First-principles data

Within DFT-LDA, Cs2PdSe8 [I41/acd] is found to have a cell volume per atom of 30.1 Å^3/atom.
BGO (Bi4Ge3O12) was studied in vdW-DF3-opt2, where its computed band-gap energy equals 3.56 eV. Experimentally, it has a band gap of 4.1 eV (eulytite, 298 K, approximate value).
Tl4CdI6 [No. 128] was studied in HSE06+D3, where its cell volume per atom equals 35.2 Å^3/atom. When Tl4CdI6 (P4/mnc) is measured, the volume is 37.16 Å³/atom (293 K, diffraction).
fluorite CdF2 was studied in revPBE, where its longitudinal sound speed equals 4.37 km/s, its S-wave velocity V_S equals 1.95 km/s and its Debye temperature (Θ_D) equals 256 K. Measurements on CdF2 (Fm-3m) find a longitudinal speed of sound of 4.829 km/s (fluorite, 295 K, Hill average of single-crystal constants, ultrasonic pulse), a transverse speed of sound of 2.26 km/s (fluorite, 295 K, Hill average of single-crystal constants, ultrasonic pulse) and a Debye temperature of 328 K.
C15 YIr2 was studied in revPBE, where its cell volume per atom equals 18.4 Å^3/atom. In experiments on it, the volume is 17.75 Å³/atom (diffraction).
TmNi2B2C [No. 139] was studied in rVV10 (remark: 4f moments left out), where its magnetic moment per atom equals 0.00 μ_B/atom.
LiSrBO3 [P21/c] was studied in r2SCAN meta-GGA, where its atomisation energy per atom equals 5.87 eV atom⁻¹.
Within PBE+U, PrFe4P12 [Im-3] (remark: 4f moments left out) is found to have a spin contribution to the Fe magnetic moment of 1.11 μB.
Within PBE+D3, Ti5Ge3 [P63/mcm] is found to have a heat of formation of -0.76 eV atom⁻¹. Measurements on Ti5Ge3 (P63/mcm) find a formation enthalpy of -558 kJ/mol (give or take 0.052, by the third law with an estimated entropy, at 298 K, by Knudsen effusion mass spectrometry).
Within revPBE, CsPbI2Br [No. 62] is found to have a cell volume per atom of 50.4 Å^3/atom. As measured, CsPbI2Br (P21/m) has a volume of 48.16 Å³/atom (295 K, diffraction).
Within DFT (PBEsol), PrLuSe3 [No. 63] is found to have a heat of formation of -1.87 eV atom⁻¹.
K2EuGeSe5 [No. 14] was studied in AM05, where its lattice parameter a equals 11.816 Å, its lattice constant b equals 9.949 Å, its c-axis lattice parameter equals 8.805 Å and its lattice angle β equals 89.79 deg.
Within HSE06+D3, Cr2(SO4)3 [R-3] (remark: D3 may have made this false) is found to have a cell volume per atom of 12.2 Å^3/atom. When it is measured, the volume is 12.30 Å³/atom (diffraction).
half-Heusler HfCoSb [F-43m] was studied in RPBE, where its compression modulus equals 132 GPa.
hcp Er was studied in HSEsol, where its lattice parameter a equals 3.533 Å and its c-axis lattice parameter equals 5.641 Å. Experimentally, it has a = 3.559 Å.
LaTe3 [Cmcm] was studied in vdW-DF3-opt2, where its cell volume per atom equals 31.9 Å^3/atom.
Within optB88-vdW, SrAl2O4 [No. 4] is found to have a cell volume per atom of 13.8 Å^3/atom. Experiment gives it a volume of 13.71 Å³/atom (diffraction).
monoclinic ZrO2 [P21/c] was studied in LAK, where its elastic modulus C33 equals 276 GPa, its elastic modulus C44 equals 73.0 GPa and its elastic modulus C66 equals 116 GPa.
Within rev-vdW-DF2, δ3-MoN is found to have a lattice parameter a of 5.722 Å and a c-axis lattice parameter of 5.652 Å. Experimentally, MoN (P63mc) has a = 5.725, c = 5.608 Å (hexagonal, N superlattice).
Within vdW-DF2, cubic V3Si is found to have a magnetic moment per atom of 0.00 μ_B/atom.
tetragonal CsAuI3 perovskite [No. 139] was studied in r²SCAN-L, where its cell volume per atom equals 42.8 Å^3/atom. In the lab, it shows a volume of 41.49 Å³/atom (297 K, diffraction).
Within revPBE+D3, K3Ta2AsS11 [No. 9] is found to have a heat of formation of -0.89 eV atom⁻¹.
Within HSEsol, hexagonal FeGe [No. 191] is found to have a lattice parameter a of 5.000 Å and a c-axis lattice parameter of 4.153 Å. Measurements on FeGe (P6/mmm) find a = 5.003 Å (hexagonal, X-ray diffraction).
Within r²SCAN0, tetragonal KN3 is found to have a lattice parameter a of 6.079 Å and a c-axis lattice parameter of 7.007 Å. In the lab, it shows a = 6.091, c = 7.056 Å (body-centred tetragonal).
perovskite KMgF3 was studied in B3LYP, where its heat of formation equals -3.58 eV atom⁻¹.
cubic SrF2 [Fm-3m] was studied in vdW-DF-cx, where its longitudinal sound speed equals 5.20 km/s, its S-wave velocity V_S equals 2.83 km/s and its Debye temperature (Θ_D) equals 372 K. As measured, SrF2 (Fm-3m) has a longitudinal speed of sound of 5.21 km/s (fluorite, polycrystal), a transverse speed of sound of 2.856 km/s (fluorite, 295 K, Hill average of single-crystal constants, ultrasonic pulse) and a Debye temperature of 382 K (fluorite, low-temperature limit).
Within optB86b-vdW, EuB6 [No. 221] is found to have a compression modulus of 157 GPa. Experiment gives it a bulk modulus of 167 GPa (200 K, from elastic constants).
Within revTPSS, orthorhombic Cu2CdGeS4 is found to have a cell volume per atom of 19.9 Å^3/atom. Experiment gives it a volume of 19.85 Å³/atom (diffraction).
Within r²SCAN with independent particles and HSE06's gap, where absorption reaches 1 per μm, Sn2Ta2O7 [No. 227] (r2SCAN-optimized structure) (remark: by direct transitions alone, 0.15 eV above the indirect gap) is found to have a computed opt. band gap of 2.46 eV.
RbCuZrS3 [No. 63] (r2SCAN-optimized structure) was studied in B3LYP, where its computed band-gap energy equals 1.89 eV. Experimentally, RbCuZrS3 (Cmcm) has a band gap of 1.44 eV (diffuse reflectance).
Within r²SCAN+D4, perovskite RbMnF3 [Pm-3m] is found to have a spin contribution to the Mn magnetic moment of 4.22 μB.
Within vdW-DF3-opt2, K3Ta2AsSe11 [No. 9] is found to have a cell volume per atom of 27.2 Å^3/atom. In the lab, it shows a volume of 27.78 Å³/atom (diffraction).